First-principles data

| Formula | Space group | Case | measured | Theory | Remark | Result |
|---|---|---|---|---|---|---|
| NiCoSi2 (001) surface | No. 4 | 4.4 Å thick | - | PBEsol | - | computed band gap Eg 0.00 eV |
| ordered In0.375Ga0.5Al0.125As | No. 6 | neutral aluminum-on-gallium antisite (site 4 of 4), 32-atom cell, μi = μi(pure element) | - | PBE | - | defect formation enthalpy ΔHf -0.27 eV |
| ordered K0.5Na0.5NbO3 | No. 146 | - | - | PBE | - | V/N 13.1 Å³ per atom |
| ReMoNbS6 | No. 8 | two-dimensional structure, 1L | - | PBE+D3(BJ) | - | formation energy from the elements -0.91 eV/atom |
| Cd3SSe2 | No. 156 | bromine replacing selenium (site 1 of 4), 8.33% Br-doped | - | PBEsol | - | cell parameter a 4.268 Å; lattice constant c 20.95 Å; ⟨d⟩ from the doped site to its 4 NNs 2.862 Å; lattice volume change on a per-atom basis 1.761 % |
| BiNaO2 (001) surface | No. 15 | 7.2 Å thick | - | PBE | - | ionization energy 4.37 eV |
| MgGeO3 ilmenite (0001) surface | - | 9.3 Å thick | - | r²SCAN | - | electron affinity 1.27 eV |
| hcp Rh (0001) surface | - | 4.4 Å thick | - | PBE | - | density of electronic states g(E) within roughly 0.2 eV on either side of the Fermi level 1.931 states/eV per atom |
| CaC2-type YC2 (100) surface | - | 9.1 Å thick | - | r²SCAN | - | average nearest-neighbor distance ⟨dNN⟩ 1.684 Å; separation of the film's two opposite outermost atomic planes 7.546 Å; shortest interatomic distance 1.275 Å |
| umangite (Cu3Se2) | - | (100)-oriented surface, 6.4 Å thick | - | PBE | - | density of electronic states g(E) within roughly 0.2 eV on either side of the Fermi level 0.797 states/eV per atom |
| Au3Rb2KSb2 | No. 166 | - | - | PET-MAD-S 1.6 (machine-learned potential) | - | Hill shear modulus 6.23 GPa; modulus of elasticity (Hill average) 17.06 GPa; elastic stiffness constant C11 32.53 GPa; elastic stiffness constant C12 14.21 GPa; elastic stiffness constant C13 14.53 GPa; elastic stiffness constant C33 45.27 GPa |
| Sn3Se2Te | P-3m1 | - | - | PET-OMAD-S (machine-learned potential) | - | V/N 27.8 Å³ per atom |
| WGeSi | No. 107 | aluminum replacing silicon, sublattice concentration 1/9 | - | PBEsol | - | ΔE_sub 0.05 eV |
| SnSi2 (100) surface | No. 139 | 5.0 Å thick | - | PBE | doubtful: it includes the strain energy of another functional's geometry | surface energy σ 0.40 J m-2 |
| Ag5Hg | P3m1 | - | - | PBEsol | - | density of electronic states g(E) within roughly 0.4 eV on either side of the Fermi level 0.274 states/eV per atom |
| ZnHgCdTe3 | No. 44 | - | - | PBE | doubtful: the gap is so narrow that the bands may be inverted | CBM effective mass 0.02 m0 |
| Ti2GeSi3 | P2/c | (001) surface, 4.3 Å film | - | PBEsol | - | vacuum work function 4.03 eV |
| ordered Mg0.5Zn0.5O | No. 31 | - | - | PBEsol | - | cell parameter a 3.265 Å; b-axis lattice constant 5.468 Å; lattice constant c 5.532 Å; crystallographic density Dx 4.091 g/cc; average nearest-neighbor distance ⟨dNN⟩ 1.946 Å; mean bond length at the Zn site for 4-fold coordination 1.978 Å |
| WNbSi4 | - | (010)-oriented slab, approximately 12 Å in thickness, {001}-oriented in the parent tetragonal frame, germanium in place of the outermost silicon | - | PBE | - | vacuum work function 4.34 eV |
| HfTiSiGeO8 | I-4m2 | - | - | MACE-MPA-0 (machine-learned potential) | - | formation energy from the elements -2.83 eV/atom |
| CoNi4Si10 | C2/m | (100) surface, 11.0 Å film | - | PBE | - | vacuum work function 4.78 eV |
| In2AlP3 | P-3m1 | (10-10) surface, 9.8 Å film | - | PBE | - | density of electronic states g(E) within roughly 0.2 eV on either side of the Fermi level 0.270 states/eV per atom |
| AlScCl6 | No. 148 | titanium replacing aluminum, sublattice concentration 1/4 | - | PBE | - | computed largest eigenvalue gap in the neighborhood of the Fermi level 2.198 eV; computed E_gap (HOMO-LUMO) 0.000 eV |
| diamond (C) | - | substitutional boron, sublattice concentration 1/54 | - | PBEsol | - | cell parameter a 3.561 Å; ⟨d⟩ from the doped site to its 4 NNs 1.582 Å; lattice volume change on a per-atom basis 0.583 % |
| CdNaSb (010) surface | No. 62 | 9.4 Å thick | - | PBEsol | - | surface energy σ 0.42 J m-2 |
| NiCo3SiGe | No. 6 | - | - | SCAN | - | density of electronic states g(E) within roughly 0.4 eV on either side of the Fermi level 0.513 states/eV per atom; spin polarization ratio near the Fermi energy -21.31 %; largest atomic spin magnetic moment 1.209 μ_B |
| TiS2 | No. 164 | two-dimensional structure, 1L | - | PBE+D3(BJ) | - | cleavage energy 0.53 J m-2 |
| zinc-blende InP | F-43m | - | volume 25.03 Å³/atom (diffraction) | RPBE | - | V/N 27.1 Å³ per atom |
| InAlSc4N6 | No. 6 | - | - | r²SCAN+D3(BJ)-ATM | doubtful | directionally averaged hole effective mass (harmonic mean) 0.694 m0 |
| TiO2 | No. 180 | bromine replacing oxygen, 16.7% Br-doped | - | PBEsol | - | total spin magnetic moment of the cell 1 μ_B; largest atomic spin magnetic moment 0.364 μ_B |
| ordered In0.5Ga0.5Se | No. 164 | - | - | r²SCAN+D3(BJ) | - | directionally averaged hole effective mass (harmonic mean) 0.221 m0 |
| alpha-CdSO4 | - | - | volume 12.12 Å³/atom (diffraction) | MACE-MPA-0 (machine-learned potential) | - | V/N 12.8 Å³ per atom |